Calculated properties

[HSE06@PBE] rhombohedral InAlO₃ (No. 160), biaxially strained by -1.5% in the (0001) plane: calculated band gap E_g = 4.10 eV
[HSE06@PBE] trigonal BaGaSiH (No. 156): calculated band gap E_g = 0.88 eV
[GW (G₀W₀@PBE)] cubic TiPtSn (No. 216), keeping the TiPtGe lattice: calculated band gap E_g = 1.25 eV
[GW (G₀W₀@LDA)] Al2PSb (P-4m2), at 2 GPa: calculated band gap E_g = 1.02 eV
[GGA-PBE] tetragonal YScGa₂N₄ (No. 99): calculated band gap E_g = 0.53 eV
[GGA-PBE] zinc-blende ZnSe, -2% axial strain in the [001] direction: calculated band gap E_g = 1.04 eV [measured: unstrained ZnSe (cubic, F-43m): band gap = 2.8 eV]
[HSE06@PBE] LaBr3 (P63/m), on the lattice of LaCl3: calculated band gap E_g = 4.74 eV [measured: LaBr3 (phase not stated): band gap = 5.9 eV (10 K, Ce-doped, approximate determination, VUV luminescence excitation)]
[GGA-PBEsol] trigonal MgGeN₂ (magnesium germanium nitride) (No. 156): calculated band gap E_g = 0.24 eV [measured: MgGeN2 (Pna21): band gap = 4.28 eV (film, optical transmittance)]
[AM05] hexagonal YGa₂ (No. 191), biaxially strained by +1.2% in the (0001) plane: calculated band gap E_g = 0.00 eV [measured: unstrained YGa2 (C32, P6/mmm): band gap = 0 eV (a metal, no gap)]
[GW (G₀W₀@PBE)] rock-salt barium monosulfide (No. 225), biaxially strained by -0.75% in the (111) plane: calculated band gap E_g = 3.42 eV [measured: unstrained BaS (Fm-3m): band gap = 3.78 eV]
[LDA] tetragonal NbGa₃ (No. 139), biaxially strained by +0.75% in the (001) plane: calculated band gap E_g = 0.00 eV
[GGA-PBEsol] AgCu2Al (P-3m1): calculated band gap E_g = 0.00 eV
[LDA] alpha-alane (aluminum trihydride), (101̄0)-plane biaxial strain: +2%, cell clamped out of plane: calculated band gap E_g = 2.05 eV [measured: unstrained AlH3 (R-3c): optical gap = 3.72 eV (powder, UV-vis diffuse reflectance absorption edge)]
[SCAN] wurtzite zinc monoxide, biaxially strained by +2.4% in the (0001) plane: calculated band gap E_g = 1.19 eV [measured: unstrained ZnO (adamantine, P63mc): band gap = 3.3 eV (300 K)]
[PBE0@PBE] ZB gallium monoarsenide, -1.5% axial strain in the [110] direction: calculated band gap E_g = 1.90 eV [measured: unstrained GaAs (F-43m): band gap = 1.43 eV (bulk)]
[LDA] hexagonal Ti₂Li (No. 194): calculated band gap E_g = 0.00 eV